Computed values

CoRuNiAl in P4/nmm, superlattice with 1/1 periodicity by DFT (PBEsol) → volume 12 Å³/atom
MoNi3Cu4 in P-4m2 by r2SCAN meta-GGA → volume 12 Å³/atom
Nb₂CoIrSi₂ in P4̄m2, superlattice with 1/1 periodicity by DFT-LDA → volume 15 Å³/atom
V₃Ru in Cmcm by DFT (PBEsol) → volume 13 Å³/atom
SmBiO2Br2 in P4mm, 1 + 1 superlattice by rev-vdW-DF2 → volume 21 Å³/atom
MgAs₂ in I4₁22 by DFT (PBEsol) → volume 24 Å³/atom
K₂AlInSb₂ in P2₁/m, superlattice with 4/4 periodicity by HSE06 hybrid DFT → volume 35 Å³/atom
ZrTiSi₂O₈ in I4̄m2, superlattice with 1/1 periodicity by DFT (PBEsol) → volume 10 Å³/atom
Cu₃FeSe₂S₂ in Cmm2, superlattice with 1/1 periodicity by HSE06 hybrid DFT → volume 21 Å³/atom
La2CuAuIn2Ga4 in Pmm2, 2 + 2 superlattice by PET-MAD-S 1.6 (machine-learned potential) → volume 21 Å³/atom
CuCNS in P63mc by HSE06 hybrid DFT → volume 18 Å³/atom; vs measured: CuCNS (Pbca): volume 16.53 Å³/atom (diffraction)
SnPbTe2 in P-3m1, 1 + 1 superlattice by DFT (PBEsol) → volume 33 Å³/atom
PtNiGe in P4/nmm by DFT (PBEsol) → volume 13 Å³/atom
Cs₃RbK₂BiAs in P3m1, superlattice with 2/2 periodicity by HSE06 hybrid DFT → volume 49 Å³/atom
Ir4Co3Ni3 in Pmmn, 2 + 2 superlattice by PET-OMat-S (machine-learned potential) → volume 12 Å³/atom
Hf₃Ti₃Te₄Se₂ in R32, superlattice with 2/2 periodicity by PET-MAD-S 1.6 (machine-learned potential) → volume 21 Å³/atom
ScAgCuGa in F4̄3m by r2SCAN meta-GGA → volume 16 Å³/atom
Cr₃N in P6₃22 by MACE-MPA-0 (machine-learned potential) → volume 10 Å³/atom
LaAu₄Ag in F4̄3m by DFT (PBEsol) → volume 20 Å³/atom
HfTiS₄ in P3̄m1, superlattice with 2/2 periodicity by r²SCAN+D3(BJ) → volume 21 Å³/atom
Ti₂ZnN in R3̄m by DFT (PBEsol) → volume 13 Å³/atom
Sr₄CaCdN₂Bi₂ in P4/mmm, superlattice with 2/2 periodicity by DFT (PBEsol) → volume 25 Å³/atom
Cs₂LaReN₄ in I4̄ by HSE06 hybrid DFT → volume 23 Å³/atom
LaSO in Cmce by SevenNet-l3i5 (machine-learned potential) → volume 20 Å³/atom; vs measured: volume 19.43 Å³/atom (diffraction)